Computed values

AgSn (space group Pm-3m)
functional: GGA-PBEsol
computed band gap: 0.0 eV

orthorhombic NbVN2 (space group Pmm2), +2.25% biaxial strain in the (001) plane
functional: DFT-LDA
computed band gap: 0.0 eV

tetragonal YBi2O4Cl (space group P4/mmm)
functional: PBE0@PBE
computed band gap: 3.1 eV
experiment: band gap = 2.5 eV (powder, diffuse reflectance)

cubic Ge3N4 (space group I-43d)
functional: HSE06@PBE
computed band gap: 3.2 eV

trigonal Cd6SSe4Te (space group P3m1)
functional: r2SCAN meta-GGA
computed band gap: 0.4 eV

trigonal InAlN2 (space group P3m1), at 3 GPa
functional: B3LYP
computed band gap: 2.5 eV
experiment: Al0.5In0.5N (alloy, wurtzite, P63mc): optical gap = 2.56 eV (film, sputtered on sapphire, degenerate n-type 10^20-10^21 cm-3, Burstein-Moss shifted)

zinc-blende GaSb (space group F-43m), -0.75% biaxial strain in the (110) plane
functional: B3LYP+SOC
computed band gap: 0.4 eV
experiment: unstrained GaSb (F-43m): band gap = 0.67 eV (direct)

tetragonal LaBi2O4Cl (space group P4/mmm), +1.5% shear strain between [110] and [001]
functional: r2SCAN meta-GGA
computed band gap: 1.7 eV
experiment: unstrained LaBi2O4Cl (P21/c): band gap = 2.79 eV (powder, optical absorption edge)

rhombohedral Sr2Hg4CdIn (space group R-3m)
functional: GGA-PBE
computed band gap: 0.0 eV

Au2WS4 (space group P-42m), +3% uniaxial strain along [110]
functional: GW (G0W0 from PBEsol)
computed band gap: 1.3 eV

AuAg9In2 (space group P4/mmm), +1.2% biaxial strain in the (100) plane
functional: DFT-LDA
computed band gap: 0.0 eV

BaSrNb2O6 (space group Fm-3m), +1.5% biaxial strain in the (001) plane
functional: GGA-PBEsol
computed band gap: 0.0 eV

tetragonal KNbO3 (space group P4mm), +2.25% biaxial strain in the (001) plane, other dimensions held
functional: MS2
computed band gap: 1.8 eV

rhombohedral Ga2SeS (space group R3m)
functional: DFT-LDA
computed band gap: 1.1 eV

tetragonal NaAlH4 (space group I41/a)
functional: GW (G0W0 from PBE)
computed band gap: 6.8 eV

tetragonal In5PAs4 (space group I-4), -2% biaxial strain in the (001) plane
functional: r2SCAN0
computed band gap: 1.5 eV

GaAl2Sb3 (space group P3m1)
functional: HSE06@PBE
computed band gap: 1.1 eV

body-centered cubic As
functional: PBE+D3(BJ)
computed band gap: 0.0 eV
experiment: As (amorphous): band gap = 1.18 eV (300 K)

cubic BiSi3 (space group Im-3m), +2% biaxial strain in the (001) plane, other dimensions held
functional: r2SCAN meta-GGA
computed band gap: 0.0 eV

cubic Ca3Ga (space group Fm-3m), at 2 GPa
functional: DFT-LDA
computed band gap: 0.0 eV

trigonal Cs2ZrWCl6 (space group P-3m1)
functional: r2SCAN meta-GGA
computed band gap: 0.4 eV

monoclinic Sn4SSe3 (space group Pm)
functional: GW (G0W0 from PBE)
computed band gap: 0.9 eV
experiment: Sn4SSe3 (alloy, Pnma): band gap = 0.99 eV (77 K)

Hf3TaS6Se2, two-dimensional crystal, +6% biaxial strain in its plane
functional: GGA-PBEsol
computed band gap: 0.0 eV

CsCl-type TlI
functional: HSE06@PBE
computed band gap: 2.1 eV
experiment: TlI (Cmcm): band gap = 2.8 eV

CuO (space group F-43m), at 1 GPa
functional: GGA-PBE
computed band gap: 0.0 eV

tetragonal CaCu2O2 (space group I41/amd), +1.6% uniaxial strain along [110], other dimensions held
functional: GGA-PBE
computed band gap: 1.5 eV

tetragonal NaNbO3 (space group P4/mbm)
functional: HSE06@PBE
computed band gap: 3.6 eV
experiment: NaNbO3 (Pbcm): band gap = 3.48 eV

trigonal TaMoSe4 (space group P-3m1)
functional: rSCAN
computed band gap: 0.0 eV

monoclinic Hf2ZrGeO8 (space group Cm)
functional: GGA-PBE
computed band gap: 2.6 eV

monoclinic InGa2N3 (space group Cm)
functional: PBE0@PBE
computed band gap: 2.2 eV

orthorhombic CsGeClI2 (space group Pmmm)
functional: RPBE+D3
computed band gap: 1.7 eV

B20 NiSi
functional: vdW-DF-C09
computed band gap: 0.0 eV
experiment: NiSi (Pnma): band gap = 0 eV (metallic, no gap)